- In$_{3}$PAs$_{2}$ (space group #44): r2SCAN calculated band gap E$_{g}$ 0.41 eV [observed: In3PAs2 (alloy, F-43m): band gap = 0.7 eV (0 K, transmission edge and photoluminescence)]
- CdHgC$_{2}$O$_{6}$ (space group #148): PBE D$_{calc}$ 5.745 g/cm3, mean nearest-neighbour (NN) spacing 1.515 Å, cell length a 5.067 Å, lattice parameter c 16.89 Å, average of the 6 shortest interatomic distances from the Cd site 2.332 Å